{"compound": "HoAuPb", "space_group": "#216", "method": "vdW-DF3-opt2", "formation enthalpy [eV per atom]": -0.69}
{"compound": "CaAl2ThO6", "space_group": "#155", "method": "r2SCAN", "formation enthalpy [eV per atom]": -3.56}
{"compound": "Ni2Co3O8", "space_group": "#166", "method": "r2SCAN", "magnetic moment [μB/atom]": 0.08}
{"compound": "cristobalite-type BAsO4", "space_group": "I-4", "lab value": "bulk modulus 49 GPa (powder, high-pressure X-ray diffraction)", "method": "PBE", "bulk modulus [GPa]": 53}
{"compound": "TaFe4As2", "space_group": "P42/mnm", "method": "r2SCAN", "density ρ [g cm⁻³]": 9.88, "energy above the lowest-energy combination of other phases [meV per atom]": 210, "cohesive energy [eV per atom]": 4.65, "electronic density of states at the Fermi level N(E_F) [per eV per atom]": 0.65}
{"compound": "Y13Co4Ni2", "space_group": "#71", "method": "r2SCAN", "atomic volume [Å³/atom]": 25.5}
{"compound": "YOF", "space_group": "P-3m1", "lab value": "YOF (R-3m): formation enthalpy -1235 kJ/mol, or -4.266 eV/atom (powder, 298 K, oxide melt drop solution calorimetry)", "method": "HSE06+D3", "formation enthalpy [eV per atom]": -4.10}
{"compound": "Ag5AsS4", "space_group": "#36", "method": "PBE", "theoretical direct band gap [eV]": 0.56}
{"compound": "Na2FeScO4", "space_group": "P2/m", "method": "r²SCAN+U", "atomic volume [Å³/atom]": 11.1}
{"compound": "LiBiTe2", "space_group": "#141", "method": "rev-vdW-DF2", "formation enthalpy [eV per atom]": -0.49}
{"compound": "TlBiCu2O4", "space_group": "#44", "method": "r2SCAN", "magnetic moment [μB/atom]": 0.00}
{"compound": "lithium sulfide", "space_group": "#194", "lab value": "Li2S (Fm-3m): volume 15.62 Å³/atom (diffraction)", "method": "r2SCAN", "atomic volume [Å³/atom]": 14.1}
{"compound": "Ag3Ti2F14", "space_group": "#1", "method": "r²SCAN+U", "theoretical band gap [eV]": 0.60}
{"compound": "KAs", "space_group": "#19", "method": "r²SCAN+rVV10", "magnetic moment [μB/atom]": 0.00}
{"compound": "TiNiAl", "space_group": "Cmcm", "method": "r2SCAN", "magnetic moment [μB/atom]": 0.00}
{"compound": "LiZn2V3O8", "space_group": "#12", "method": "r²SCAN+U", "atomic volume [Å³/atom]": 10.2}
{"compound": "CaTh2Ni2", "space_group": "#194", "method": "r²SCAN+rVV10", "density ρ [g cm⁻³]": 7.40, "energy above the lowest-energy combination of other phases [meV per atom]": 181, "cohesive energy [eV per atom]": 5.07, "electronic density of states at the Fermi level N(E_F) [per eV per atom]": 0.95}
{"compound": "U2Co3Al", "space_group": "#194", "lab value": "density 12.97 g/cm³ (MgZn2 type, X-ray density)", "method": "r2SCAN", "density ρ [g cm⁻³]": 12.91, "energy above the lowest-energy combination of other phases [meV per atom]": 50, "cohesive energy [eV per atom]": 5.00, "electronic density of states at the Fermi level N(E_F) [per eV per atom]": 1.02}
{"compound": "Zr5Ta3N4", "space_group": "P4mm", "method": "r2SCAN", "magnetic moment [μB/atom]": 0.00}
{"compound": "ZrMoI7", "space_group": "#12", "method": "r²SCAN+rVV10", "density ρ [g cm⁻³]": 4.97, "energy above the lowest-energy combination of other phases [meV per atom]": 19, "cohesive energy [eV per atom]": 3.20}
{"compound": "Hg5O4I2", "space_group": "#12", "method": "r²SCAN+D4", "magnetic moment [μB/atom]": 0.00}
{"compound": "LiVN", "space_group": "#129", "method": "r2SCAN", "formation enthalpy [eV per atom]": -0.68}
{"compound": "TlNiCl3", "space_group": "Pm-3m", "method": "r²SCAN+U+rVV10", "density ρ [g cm⁻³]": 5.53}
{"compound": "MnFeSi2", "space_group": "#4", "method": "r2SCAN", "max. atomic moment [Bohr magnetons]": 1.99, "magnetic polarization J [T]": 0.81, "abs((N_↑ − N_↓)/(N_↑ + N_↓)) at E_F [%]": 68}